{"formula": "tetragonal Li2CN2", "sg": "No. 139", "xc": "DFT-PBE", "a-axis length [Å]": 3.702, "length of lattice vector c [Å]": 8.724, "expt.": "a = 3.687, c = 8.668 Å (X-ray diffraction)"}
{"formula": "tetragonal Pb2AlNbO6", "sg": "No. 123", "case": "neutral Al(i) defect, 30-atom supercell", "xc": "DFT-PBE", "displacement d_max of the most displaced host atom [Å]": 0.335}
{"formula": "rhombohedral Hg3Zn2Se2Te3", "sg": "No. 160", "xc": "DFT-PBE", "enthalpy of formation [eV per atom]": -0.30}
{"formula": "Bi2Sb4Se6Te3", "case": "2D sheet", "xc": "PBE+D3(BJ)", "EA [eV]": 4.76}
{"formula": "B2NP", "sg": "R3m", "case": "(11-20) surface, 7.2 Å film", "xc": "DFT-PBEsol", "ionization potential [eV]": 5.03}
{"formula": "trigonal ScAlSe3", "sg": "No. 156", "case": "Pb(Al) defect, 1-in-7 replacement", "xc": "PET-OMat-S+D3(BJ) (machine-learned potential)", "energy of substitution [eV]": 1.75}
{"formula": "monoclinic GeSiO4", "sg": "No. 9", "case": "(0 1 0) surface, thickness t = 8.9 Å", "xc": "DFT-PBE", "ionization potential [eV]": 8.36}
{"formula": "tetragonal FeSe", "sg": "No. 129", "case": "2D sheet, 3-layer stack", "xc": "revPBE", "remark": "doubtful", "vacuum work function [eV]": 4.10, "expt.": "FeSe (P4/nmm): work function 5.05 eV (on the (001) face, by laser photoemission, on a cleaved crystal)"}
{"formula": "tetragonal ZrAgZnC2", "sg": "No. 119", "case": "(1 0 0) surface, thickness t = 4.1 Å", "xc": "DFT-PBE", "vacuum work function [eV]": 3.40}
{"formula": "AgGaO2", "sg": "P3m1", "case": "(11-20) surface, 4.8 Å film", "xc": "DFT-PBE", "remark": "doubtful: the cells may differ in a second way, such as a distortion that only some of them made, so their differences needn't come from the stated change", "average nearest-neighbour interatomic distance [Å]": 1.941, "film thickness (nucleus to nucleus) [Å]": 4.220, "minimum atomic pair distance r_min [Å]": 1.791}
{"formula": "tetragonal ScYN2", "sg": "No. 123", "case": "(1 1 0) surface, thickness t = 9.4 Å", "xc": "DFT-PBEsol", "ionization potential [eV]": 3.18}
{"formula": "PdAu", "case": "(11-20) slab, ca. 8 Å thick, outermost gold exchanged for silver", "xc": "DFT-PBEsol", "vacuum work function [eV]": 4.72}
{"formula": "rock salt LuBi", "case": "(0 0 1) surface, thickness t = 9.3 Å", "xc": "DFT-PBE", "remark": "doubtful", "vacuum work function [eV]": 3.77}
{"formula": "WO3", "sg": "Pm-3m", "case": "neutral O vacancy, 32-atom cell, W-rich", "xc": "DFT-PBE", "remark": "doubtful: it includes the strain energy of another functional's geometry", "defect formation enthalpy ΔHf [eV]": 0.37}
{"formula": "monoclinic TiS3", "sg": "No. 11", "case": "2D sheet, number of layers: 1", "xc": "PBE+D3(BJ)", "enthalpy of formation [eV per atom]": -1.08}
{"formula": "WSSe", "case": "Bi(S) defect in a sheet, 1-in-12 replacement", "xc": "DFT-HSE06", "remark": "doubtful", "M_tot per cell [Bohr magnetons]": 1}